Within MACE-MPA-0 (machine-learned potential), ZrTaAlC (space group P-6m2, #187) is found to have a bulk modulus of 151 GPa.

Within MACE-MPA-0 (machine-learned potential), antiperovskite La3InO (space group Pm-3m) is found to have a bulk modulus of 69 GPa.

Within PET-OMat-S (machine-learned potential), YCo6Ge6 (space group P6/mmm, #191) is found to have a bulk modulus of 157 GPa.

Experimentally, Rh (Fm-3m) has a bulk modulus of 270.4 GPa (298 K, isothermal). Within DFT (PBEsol), Rh is found to have a bulk modulus of 299 GPa.

Measurements on HAlO2 (Pmn21) find a bulk modulus of 162.9 GPa (single crystal, Brillouin scattering). Within DFT (PBE), delta-HAlO2 (space group Pmn21, #31) is found to have a bulk modulus of 151 GPa.

Measurements on La2O3 (P-3m1) find a bulk modulus of 113 GPa (A-type hexagonal). hexagonal La2O3 (space group P-3m1, #164) was studied in DFT (PBE), where its bulk modulus equals 115 GPa.

Ga3Al2InN6 (space group P31m, #157) was studied in DFT (PBEsol), where its bulk modulus equals 183 GPa.

Pb2TiRuO6 (space group P4/mmm, #123) was studied in DFT-LDA, where its bulk modulus equals 215 GPa.

Within EAM (force field), FeCo2Ni (space group P4mm, #99) is found to have a bulk modulus of 161 GPa.

ordered RbBr0.75Cl0.25 (space group Im-3m, #229) was studied in DFT (PBEsol), where its bulk modulus equals 18 GPa.

Within EAM (force field), FeCo2Pd (space group P-6m2) is found to have a bulk modulus of 160 GPa.

Within MACE-MPA-0 (machine-learned potential), Cs2AgScF6 (space group Fm-3m, #225) is found to have a bulk modulus of 31 GPa.

Within PET-OMat-S (machine-learned potential), TaNb2C3 (space group C2/c, #15) is found to have a bulk modulus of 295 GPa.

KCo2Zn9 (space group P6/mmm, #191) was studied in MACE-MPA-0 (machine-learned potential), where its bulk modulus equals 37 GPa.

ordered Sn0.25Si0.25Ge0.5 (space group P-4m2, #115) was studied in r2SCAN meta-GGA, where its bulk modulus equals 68 GPa.

Within MACE-MPA-0 (machine-learned potential), CaAl2TiO6 (space group P4/mmm, #123) is found to have a bulk modulus of 187 GPa.

Within SevenNet-0 (machine-learned potential), PbZrS2F2 (space group P4mm, #99) is found to have a bulk modulus of 25 GPa.

Ga12P6BiSb4As (space group Cm, #8) was studied in MACE-MPA-0 (machine-learned potential), where its bulk modulus equals 55 GPa.

Within EAM (force field), Fe6CuNi (space group P4/mmm, #123) is found to have a bulk modulus of 158 GPa.

When GaAs (F-43m) is measured, the bulk modulus is 75.5 GPa. Within GFN1-xTB (tight binding), SC16 GaAs is found to have a bulk modulus of 54 GPa.

When ZnCr2O4 (spinel, Fd-3m) is measured, the bulk modulus is 183.1 GPa. Within PET-OMat-S+D3(BJ) (machine-learned potential), ZnCr2O4 (space group I41/amd, #141) (remark: doubtful) is found to have a bulk modulus of 176 GPa.

Within PET-MAD-S 1.6 (machine-learned potential), MoRu2Al (space group Fm-3m, #225) is found to have a bulk modulus of 220 GPa.

Within MACE-MPA-0 (machine-learned potential), Hf4AuCuAl6 (space group C2/m, #12) is found to have a bulk modulus of 144 GPa.

half-Heusler ScAuSn was studied in r2SCAN meta-GGA, where its bulk modulus equals 101 GPa.